Simulation summary

GGA-PBE run on MnMg2NaTe4 [#31] finished: largest atomic moment = 3.83 μB, magnetisation = 0.17 T, size of the spin polarisation at Fermi level = 100 %, lead of parallel spins over the best other order = 30 meV per magnetic atom
r2SCAN+rVV10 run on Re2Hg3O8 [#2] finished: volume = 18 Å³/atom
r2SCAN+U+rVV10 run on NaVMoCl6 [P312] finished: calculated band gap = 2.6 eV
r²SCAN run on Cu2YBa2TlO7 [#123] finished: density = 7.21 g/cm³, energy above competing phases = -4 meV/atom, cohesive energy = 4.98 eV/atom
HSE run on Te2Br [#2] finished: calculated least direct gap = 0.93 eV
r2SCAN+rVV10 run on EuO [#194] finished: formation energy = -2.9 eV/atom [experiment: EuO (Fm-3m): formation enthalpy -592 kJ/mol (298 K)]
TASK run on AgC2N3 [P3121] finished: calculated excess of the least direct gap over the band gap in TASK = 0.00 eV
r²SCAN run on half-Heusler RuTaSb finished: volume = 19 Å³/atom
r²SCAN run on Tl3CsF4 [#8] finished: density = 7.12 g/cm³, cohesive energy = 3.42 eV/atom
r²SCAN run on BiCa2H [#166] finished: volume = 26 Å³/atom
r2SCAN with independent particles and HSE06's gap, at 589 nm run on AgLiF4 [#12], gap: HSE06, wavelength: 589, thickness: 500 finished: refractive index at 589 nm, if that lies below the direct gap = 1.83, birefringence at 589 nm, if that lies below the direct gap = 0.555
GGA-PBE run on alpha-MnNaO2 finished: largest atomic moment = 3.06 μB, magnetisation = 0.00 T, lead of parallel spins over the best other order = -115.9 meV per magnetic atom [experiment: ordered moment 2.92 μB (for Mn, neutron powder diffraction)]
RPBE against the same structure run on B2O3 [#43], compare: structure finished: energy in RPBE above the lower structure in its try's report = -18 meV per atom
r²SCAN run on SrZn2 [Imma] finished: magnetic moment = 0.0 μB/atom
GGA-PBE run on LaGeTe [#62] finished: density = 6.33 g/cm³, energy above competing phases = 107 meV/atom, cohesive energy = 4.48 eV/atom, states at Fermi level = 0.32 per eV per atom
r²SCAN run on PtHgF6 [#12] finished: formation energy = -1.6 eV/atom